Relaxed structures from a DFT study of interstitial Ag in PbS (Fm-3m)

They can include metastable forms and reference structures, such as a clean host or a free molecule. Learned potentials proposed many of the starting structures, and made any amorphous part.

A periodic cell (AgPb27S27, charge +1), relaxed in r2SCAN+rVV10:
55
Lattice="8.9129 0 -8.9129 0 8.9129 -8.9129 8.9129 8.9129 0" pbc="T T T"
Pb 11.872 11.872 -17.823
S 8.911 8.91 -14.859
S 11.864 11.854 -14.88
S 14.883 14.87 -14.883
Ag 13.366 13.383 -13.366
S 8.957 5.949 -11.875
Pb 8.916 8.911 -11.886
S 11.878 8.852 -11.877
S 5.956 8.967 -11.872
S 8.87 11.874 -11.882
S 14.878 11.851 -11.864
Pb 17.821 11.872 -11.874
Pb 8.917 14.866 -11.869
S 11.857 14.875 -11.855
Pb 6.148 6.148 -11.683
Pb 11.686 11.682 -11.686
S 11.876 5.948 -8.957
S 5.943 11.875 -8.958
Pb 8.913 0.008 -8.912
S 8.911 2.969 -8.914
S 5.95 5.949 -8.872
Pb 8.911 5.931 -8.913
S 2.968 8.909 -8.918
Pb 5.94 8.912 -8.907
S 8.914 8.91 -8.913
Pb 11.886 8.911 -8.914
S 14.86 8.911 -8.913
Pb 8.912 11.88 -8.911
S 11.881 11.875 -8.871
Pb 14.866 11.871 -8.917
Pb 5.959 14.867 -8.908
S 8.914 14.865 -8.914
Pb 11.868 14.864 -8.919
Pb 11.679 6.146 -6.148
Pb 6.14 11.684 -6.135
Pb 8.915 2.959 -5.955
S 8.871 5.948 -5.95
Pb 2.959 8.912 -5.957
Pb 14.862 8.908 -5.955
S 11.872 8.965 -5.956
Pb 8.907 14.862 -5.958
Pb 2.993 2.991 -5.919
S 5.944 2.953 -5.946
S 2.971 5.948 -5.944
Pb 5.919 5.917 -5.919
S 5.948 8.85 -5.947
Pb 8.909 8.911 -5.94
S 8.96 11.874 -5.945
S 2.971 2.956 -2.972
Pb 5.919 2.997 -2.994
Pb 2.994 5.917 -2.996
S 5.943 5.949 -2.97
Pb 5.958 8.914 -2.957
S 8.916 8.91 -2.966
Pb 11.873 8.91 -2.964

A periodic cell (AgPb27S27, charge +1), relaxed in r2SCAN+rVV10 with forces of up to 0.12 eV/Å left:
55
Lattice="8.9129 0 -8.9129 0 8.9129 -8.9129 8.9129 8.9129 0" pbc="T T T"
S 11.881 11.891 -14.876
S 14.878 14.877 -14.884
Pb 8.926 5.956 -14.842
Pb 5.965 8.914 -14.817
S 8.926 8.922 -14.845
Pb 11.914 8.925 -14.832
Pb 8.96 11.904 -14.807
Pb 6.116 6.126 -12.055
Pb 11.745 11.734 -12.031
S 8.971 5.962 -11.879
Pb 2.984 8.912 -11.872
Pb 8.939 8.92 -11.858
S 11.89 8.869 -11.888
S 5.96 8.983 -11.88
S 8.892 11.891 -11.894
S 14.881 11.889 -11.92
S 11.908 14.854 -11.863
Pb 5.953 11.924 -11.828
Ag 13.484 13.313 -10.245
S 8.981 2.968 -8.898
S 5.999 6.037 -8.86
Pb 8.925 5.965 -8.906
S 11.895 5.969 -8.88
Pb 0.046 8.913 -8.897
Pb 5.977 8.936 -8.884
S 8.932 8.922 -8.9
Pb 11.9 8.928 -8.879
S 14.895 8.871 -8.883
S 2.98 8.982 -8.894
Pb 3.034 11.924 -8.905
S 5.955 11.907 -8.907
Pb 8.949 11.892 -8.872
S 11.843 11.869 -8.881
S 8.886 14.876 -8.892
Pb 2.784 6.155 -8.736
Pb 6.231 2.716 -8.639
Pb 2.99 2.972 -5.925
S 5.959 2.969 -5.885
S 2.99 5.962 -5.886
Pb 5.964 5.964 -5.938
S 8.936 5.952 -5.927
Pb 11.888 5.967 -5.927
S 5.956 8.922 -5.917
Pb 8.944 8.921 -5.921
S 11.894 8.926 -5.923
Pb 5.991 11.891 -5.911
S 8.924 11.888 -5.937
Pb 0.03 2.975 -2.96
S 2.975 2.952 -2.969
S 5.974 5.984 -2.969
Pb 8.937 5.967 -2.972
Pb 5.98 8.928 -2.958
S 8.928 8.927 -2.966
Pb 3.008 5.925 -2.936
Pb 5.928 5.925 -0.024

A periodic cell (AgPb27S27, charge +1), relaxed in r2SCAN+rVV10:
55
Lattice="8.9129 0 -8.9129 0 8.9129 -8.9129 8.9129 8.9129 0" pbc="T T T"
Pb 11.994 14.703 -15.098
Pb 11.818 8.909 -14.864
S 8.882 8.964 -14.877
S 11.879 11.846 -14.862
Pb 14.798 11.897 -14.907
S 14.868 14.884 -14.857
Pb 17.781 14.912 -14.887
Pb 11.788 5.992 -11.96
Pb 8.895 8.905 -11.953
S 8.887 5.953 -11.886
S 11.87 8.941 -11.886
Pb 14.821 8.946 -11.918
S 5.963 8.955 -11.881
S 8.889 11.845 -11.879
Pb 11.838 11.904 -11.92
S 14.845 11.912 -11.88
Pb 17.757 11.903 -11.925
S 11.918 14.826 -11.852
Pb 14.796 14.867 -11.931
Pb 3.143 9.159 -11.716
Pb 8.611 14.646 -11.719
Pb 11.818 2.997 -8.953
Pb 8.842 5.958 -8.955
S 11.878 5.964 -8.968
Pb 11.854 8.943 -8.95
Pb 17.765 8.948 -8.961
S 8.893 8.956 -8.967
Pb 8.855 11.896 -8.956
Pb 14.798 11.912 -8.957
Pb 11.829 14.867 -8.965
S 8.903 3.006 -8.915
S 5.929 5.979 -8.916
Pb 14.78 5.963 -8.945
Pb 5.907 8.928 -8.926
S 2.969 8.954 -8.882
S 14.836 8.953 -8.924
S 5.932 11.916 -8.913
S 11.879 11.906 -8.907
S 8.893 14.883 -8.89
Pb 8.726 9.102 -6.147
Pb 8.841 3.002 -6.01
S 2.965 5.938 -5.951
S 8.889 5.95 -5.97
Pb 5.897 5.964 -6.007
S 11.863 8.931 -5.963
Pb 14.804 8.948 -6
S 5.877 8.955 -5.954
Pb 11.839 11.901 -6.003
S 8.893 11.965 -5.956
S 5.926 3.006 -5.937
Ag 10.359 7.405 -4.362
S 2.975 3.045 -2.958
Pb 5.881 2.983 -3.027
S 5.857 5.962 -2.958
S 8.859 8.984 -2.95

A periodic cell (AgPb64S64, charge +1), relaxed in r2SCAN+rVV10:
129
Lattice="-11.8838 0 11.8838 0 11.8838 11.8838 -11.8838 11.8838 0" pbc="T T T"
Pb 0 0 0
Pb -2.972 2.971 0
Pb -2.972 0 2.972
Pb -5.933 2.974 2.976
S -2.973 2.971 2.972
Pb 0 2.972 2.972
S -5.939 5.939 2.979
Pb -2.976 5.932 2.976
Pb -8.906 5.951 3.001
Pb -11.881 8.922 2.974
S -8.917 8.916 2.981
Pb -5.952 8.903 3.002
S -11.884 11.883 2.971
Pb -8.924 11.88 2.974
S -5.94 2.977 5.939
Pb -2.976 2.974 5.933
S -8.907 5.946 5.948
Pb -5.936 5.935 5.936
S -2.979 5.939 5.939
Pb -11.855 5.951 5.95
S -11.875 8.915 5.939
Pb -8.92 8.919 5.935
S -5.947 8.906 5.947
S -14.86 11.878 5.942
Pb -11.881 11.88 5.932
S -8.916 11.875 5.939
S -11.879 14.86 5.941
Pb -8.905 2.999 5.95
Pb -3.002 8.903 5.952
Pb -5.952 11.854 5.951
Pb -11.88 2.974 8.923
S -8.916 2.978 8.916
Pb -5.95 2.999 8.905
S -11.876 5.939 8.917
Pb -8.919 5.935 8.919
S -5.948 5.946 8.907
Pb -3 5.95 8.906
S -14.805 8.933 8.935
Pb -11.854 8.903 8.903
S -8.909 8.906 8.909
Pb -5.936 8.919 8.92
S -2.981 8.916 8.916
S -17.804 11.932 8.935
Pb -14.815 11.923 8.913
S -11.875 11.875 8.91
Pb -8.904 11.854 8.904
S -5.939 11.875 8.916
Pb -2.975 11.88 8.923
Pb -11.923 14.815 8.913
S -8.934 14.803 8.934
S -14.864 14.863 8.911
S -11.933 17.805 8.935
Pb -17.614 9.12 9.126
Pb -9.119 17.618 9.12
S -11.884 2.971 11.883
Pb -8.923 2.974 11.88
S -14.862 5.941 11.878
Pb -11.879 5.932 11.879
S -8.917 5.939 11.876
Pb -5.95 5.95 11.855
S -17.805 8.934 11.934
Pb -14.815 8.912 11.925
S -11.875 8.909 11.875
Pb -8.904 8.903 11.853
S -5.939 8.916 11.874
Pb -2.975 8.922 11.881
S -20.798 11.878 11.879
Pb -17.826 11.923 11.925
S -14.852 11.887 11.887
Pb -11.887 11.886 11.886
S -8.911 11.876 11.875
Pb -5.932 11.88 11.881
S -2.972 11.883 11.884
Pb -8.913 14.815 11.923
S -17.828 14.863 11.876
Pb -14.852 14.851 11.887
S -11.887 14.851 11.887
S -5.941 14.86 11.879
S -14.865 17.828 11.875
Pb -11.923 17.825 11.923
S -8.935 17.805 11.933
S -11.879 20.797 11.879
Pb -11.925 8.911 14.814
S -8.935 8.934 14.805
Pb -8.913 11.923 14.814
Pb -17.826 14.815 14.817
S -17.805 17.804 14.806
Pb -14.817 17.826 14.817
S -11.878 5.941 14.862
S -14.864 8.909 14.864
S -17.829 11.875 14.864
Pb -14.853 11.886 14.853
S -11.888 11.887 14.852
S -5.942 11.878 14.861
S -20.798 14.86 14.86
S -14.853 14.851 14.853
Pb -11.887 14.851 14.852
S -8.912 14.863 14.864
Pb -20.802 17.82 14.862
S -11.875 17.828 14.864
Pb -17.822 20.8 14.862
S -14.861 20.797 14.86
Pb -9.126 9.121 17.613
Pb -17.62 17.618 17.621
S -11.934 8.933 17.804
S -14.864 11.876 17.829
Pb -11.925 11.923 17.826
S -8.935 11.932 17.804
S -17.806 14.803 17.805
Pb -14.817 14.815 17.826
Pb -20.802 14.862 17.822
S -11.876 14.863 17.828
Pb -23.761 17.82 17.821
S -20.823 17.797 17.799
S -14.806 17.805 17.804
S -17.795 20.823 17.795
Pb -14.863 20.8 17.821
Pb -17.822 23.759 17.822
Ag -19.313 19.322 19.312
S -11.879 11.878 20.798
Pb -17.822 14.862 20.802
S -14.861 14.86 20.798
S -17.799 17.798 20.823
Pb -14.862 17.82 20.802
Pb -23.761 20.8 20.801
S -20.828 20.824 20.828
Pb -20.801 23.759 20.801
Pb -17.821 17.82 23.761
Pb -20.802 20.8 23.761

A periodic cell (AgPb27S27, charge +1), relaxed in r2SCAN+rVV10 with forces of up to 0.12 eV/Å left:
55
Lattice="8.9129 0 -8.9129 0 8.9129 -8.9129 8.9129 8.9129 0" pbc="T T T"
Pb 17.389 14.924 -15.294
S 8.874 8.87 -14.908
Pb 8.921 11.841 -14.851
S 11.864 11.835 -14.862
S 14.735 14.842 -14.873
Pb 11.84 14.827 -14.823
S 5.946 8.888 -11.897
Pb 8.916 8.87 -11.902
S 11.908 8.861 -11.857
Pb 5.976 11.818 -11.887
S 8.904 11.819 -11.91
Pb 11.881 11.847 -11.893
S 14.832 11.855 -11.899
Pb 8.947 14.825 -11.945
S 11.842 14.815 -11.92
Pb 14.772 14.832 -11.869
S 8.729 5.896 -11.719
Pb 12.297 6 -11.481
S 8.901 14.84 -9.046
Pb 11.911 14.836 -8.992
S 8.897 2.951 -8.924
S 5.94 5.915 -8.923
S 2.964 8.889 -8.915
Pb 5.938 8.887 -8.919
S 8.907 8.889 -8.944
S 14.854 8.884 -8.924
Pb 11.885 8.953 -8.878
Pb 2.974 11.813 -8.886
Pb 8.919 11.811 -8.948
S 5.931 11.858 -8.933
S 11.873 11.863 -8.932
Pb 14.86 11.87 -8.916
Pb 8.885 5.918 -8.85
S 11.881 5.922 -8.814
S 3.145 5.911 -6.128
S 5.94 2.95 -5.964
Pb 6.018 5.92 -5.975
S 5.929 8.892 -5.955
Pb 8.906 8.935 -5.955
S 8.891 11.889 -5.986
Pb 11.906 11.852 -5.953
S 8.947 5.912 -5.929
Pb 2.966 8.869 -5.948
S 11.863 8.904 -5.927
Pb 14.81 8.956 -5.948
Pb 5.918 11.814 -5.939
Ag 1.472 5.668 -4.479
Pb 2.977 0.02 -2.971
S 2.976 2.96 -2.974
S 6.046 5.917 -2.977
S 8.927 8.883 -3.003
Pb 5.979 8.952 -2.98
Pb 8.906 11.85 -2.96
Pb 0.002 0.05 -0.05
Pb 5.921 5.918 -0.023

A periodic cell (AgPb27S27, charge +1), relaxed in HSE06:
55
Lattice="8.9129 0 -8.9129 0 8.9129 -8.9129 8.9129 8.9129 0" pbc="T T T"
Pb 11.874 11.872 -17.812
Pb 14.872 14.865 -17.81
S 8.912 8.91 -14.857
Pb 11.871 8.919 -14.869
S 11.861 11.847 -14.882
Pb 8.926 11.871 -14.867
S 14.888 14.876 -14.886
Pb 17.81 14.863 -14.873
Pb 14.865 17.817 -14.867
Ag 13.366 13.386 -13.367
S 8.946 5.956 -11.87
Pb 8.916 8.912 -11.883
S 11.87 8.863 -11.869
Pb 14.871 8.921 -11.87
S 5.963 8.953 -11.863
S 14.881 11.845 -11.863
S 8.88 11.867 -11.872
Pb 17.812 11.871 -11.874
Pb 8.929 14.866 -11.867
S 11.853 14.881 -11.852
Pb 11.871 17.817 -11.874
Pb 6.152 6.148 -11.677
Pb 11.682 11.682 -11.684
Pb 8.913 0.004 -8.913
S 8.912 2.971 -8.914
Pb 8.912 5.937 -8.914
S 5.957 5.957 -8.882
S 11.87 5.957 -8.946
S 2.969 8.909 -8.915
Pb 5.943 8.912 -8.91
S 8.914 8.913 -8.913
Pb 11.882 8.911 -8.916
S 14.858 8.91 -8.912
S 5.953 11.868 -8.946
Pb 8.912 11.876 -8.912
S 11.871 11.866 -8.882
Pb 14.865 11.871 -8.928
S 8.913 14.86 -8.913
Pb 11.867 14.863 -8.93
Pb 11.675 6.145 -6.152
Pb 6.141 11.684 -6.141
S 8.881 5.957 -5.957
S 5.958 8.862 -5.958
S 11.863 8.953 -5.964
S 8.947 11.867 -5.954
Pb 3.004 3 -5.908
S 5.942 2.957 -5.941
S 2.975 5.944 -5.938
Pb 5.908 5.911 -5.909
Pb 8.91 8.912 -5.944
S 2.974 2.959 -2.975
Pb 5.909 3.002 -3.004
Pb 3.005 5.911 -3.006
S 5.938 5.943 -2.975
S 8.915 8.91 -2.969

A periodic cell (AgPb27S27, net moment 1 μB), relaxed in HSE06:
55
Lattice="8.9129 0 -8.9129 0 8.9129 -8.9129 8.9129 8.9129 0" pbc="T T T"
Pb 11.873 11.875 -17.817
Pb 14.874 14.87 -17.814
S 8.913 8.926 -14.854
S 11.852 11.83 -14.889
Pb 8.922 11.875 -14.868
S 14.919 14.863 -14.926
Pb 17.811 14.869 -14.874
Pb 14.865 17.789 -14.873
Ag 13.379 13.418 -13.358
S 8.958 5.961 -11.88
S 5.96 8.949 -11.866
Pb 8.918 8.91 -11.888
S 11.876 8.865 -11.873
S 14.89 11.82 -11.852
S 8.879 11.87 -11.874
Pb 17.813 11.874 -11.871
Pb 8.925 14.872 -11.865
Pb 11.866 17.789 -11.875
S 11.813 14.865 -11.82
Pb 11.684 11.692 -11.689
Pb 6.179 6.143 -11.649
S 11.882 5.959 -8.955
Pb 8.911 0.003 -8.915
S 8.914 2.985 -8.914
Pb 8.915 5.948 -8.912
S 5.947 5.961 -8.87
S 2.972 8.927 -8.914
Pb 5.938 8.91 -8.908
S 8.916 8.939 -8.91
Pb 11.886 8.906 -8.921
S 14.858 8.928 -8.914
S 5.953 11.87 -8.947
Pb 8.912 11.894 -8.912
S 11.872 11.867 -8.883
Pb 14.868 11.874 -8.927
S 8.914 14.879 -8.912
Pb 11.865 14.869 -8.929
Pb 11.656 6.129 -6.171
Pb 6.137 11.695 -6.141
Pb 2.959 8.91 -5.954
S 5.952 8.865 -5.951
S 11.865 8.946 -5.962
S 8.945 11.867 -5.954
S 5.939 2.933 -5.941
Pb 3.004 3.001 -5.908
S 2.981 5.936 -5.933
Pb 5.91 5.907 -5.909
S 8.871 5.958 -5.945
Pb 8.905 8.906 -5.94
S 2.973 2.935 -2.975
Pb 5.909 3.004 -3.004
Pb 3.005 5.907 -3.004
S 5.93 5.932 -2.985
Pb 5.951 8.909 -2.963
S 8.914 8.928 -2.968

A periodic cell (AgPb27S27, charge +1), relaxed in DD-RSH-CAM:
55
Lattice="8.9129 0 -8.9129 0 8.9129 -8.9129 8.9129 8.9129 0" pbc="T T T"
Pb 11.872 11.872 -17.814
Pb 14.872 14.867 -17.81
S 8.912 8.91 -14.857
Pb 11.87 8.917 -14.87
S 11.848 11.831 -14.894
Pb 8.925 11.871 -14.868
S 14.9 14.892 -14.898
Pb 17.81 14.864 -14.873
Pb 14.866 17.818 -14.868
Ag 13.366 13.386 -13.367
S 8.942 5.957 -11.868
Pb 8.916 8.912 -11.883
S 11.869 8.864 -11.868
Pb 14.872 8.919 -11.868
S 5.965 8.95 -11.861
S 14.893 11.829 -11.85
S 8.884 11.866 -11.871
Pb 17.813 11.87 -11.872
Pb 8.929 14.868 -11.867
Pb 11.87 17.819 -11.873
S 11.84 14.897 -11.839
Pb 6.154 6.146 -11.675
Pb 11.682 11.683 -11.684
Pb 8.913 0.004 -8.913
S 8.912 2.971 -8.914
Pb 8.913 5.938 -8.914
S 5.959 5.959 -8.886
S 11.869 5.958 -8.942
S 2.969 8.91 -8.915
Pb 5.943 8.912 -8.91
S 8.914 8.913 -8.913
Pb 11.882 8.911 -8.916
S 14.858 8.911 -8.912
S 5.954 11.867 -8.942
Pb 8.912 11.877 -8.912
S 11.87 11.864 -8.886
Pb 14.867 11.871 -8.927
S 8.913 14.86 -8.913
Pb 11.867 14.864 -8.93
Pb 11.673 6.143 -6.153
Pb 6.142 11.685 -6.141
S 8.885 5.958 -5.958
S 5.959 8.863 -5.959
S 11.861 8.949 -5.966
S 8.942 11.866 -5.955
Pb 3.005 3 -5.908
S 5.938 2.959 -5.938
S 2.979 5.942 -5.934
Pb 5.908 5.91 -5.91
Pb 8.91 8.912 -5.945
S 2.978 2.961 -2.978
Pb 5.909 3.002 -3.004
Pb 3.004 5.91 -3.006
S 5.934 5.941 -2.98
S 8.915 8.911 -2.969

A periodic cell (AgPb27S27, net moment 1 μB), relaxed in DD-RSH-CAM:
55
Lattice="8.9129 0 -8.9129 0 8.9129 -8.9129 8.9129 8.9129 0" pbc="T T T"
Pb 11.871 11.873 -17.816
Pb 14.874 14.873 -17.815
S 8.913 8.925 -14.854
S 11.84 11.817 -14.901
Pb 8.922 11.873 -14.871
S 14.929 14.877 -14.936
Pb 17.812 14.871 -14.875
Pb 14.866 17.79 -14.875
Ag 13.379 13.419 -13.358
S 8.955 5.961 -11.878
S 5.962 8.947 -11.864
Pb 8.92 8.911 -11.889
S 11.877 8.866 -11.874
S 8.881 11.871 -11.874
Pb 17.813 11.872 -11.868
Pb 8.923 14.874 -11.864
Pb 11.865 17.791 -11.874
S 14.901 11.805 -11.841
S 11.803 14.879 -11.811
Pb 11.686 11.692 -11.692
Pb 6.179 6.14 -11.649
S 11.88 5.959 -8.951
Pb 8.911 0.006 -8.916
S 8.914 2.986 -8.914
Pb 8.916 5.946 -8.911
S 5.949 5.962 -8.873
S 2.972 8.926 -8.914
Pb 5.937 8.912 -8.905
S 8.916 8.937 -8.91
Pb 11.888 8.907 -8.922
S 14.858 8.927 -8.913
S 5.952 11.872 -8.944
Pb 8.912 11.894 -8.912
S 11.872 11.867 -8.887
Pb 14.872 11.871 -8.928
S 8.915 14.88 -8.912
Pb 11.865 14.872 -8.929
Pb 11.656 6.126 -6.171
Pb 6.135 11.694 -6.139
Pb 2.958 8.91 -5.956
S 11.863 8.943 -5.965
S 8.941 11.867 -5.953
S 5.938 2.935 -5.939
Pb 3.005 2.999 -5.907
S 2.983 5.935 -5.93
Pb 5.912 5.907 -5.909
S 8.875 5.959 -5.946
S 5.952 8.866 -5.95
Pb 8.903 8.908 -5.939
S 2.974 2.937 -2.977
Pb 5.908 3.003 -3.005
Pb 3.004 5.907 -3.002
S 5.927 5.93 -2.988
Pb 5.954 8.908 -2.961
S 8.914 8.927 -2.968
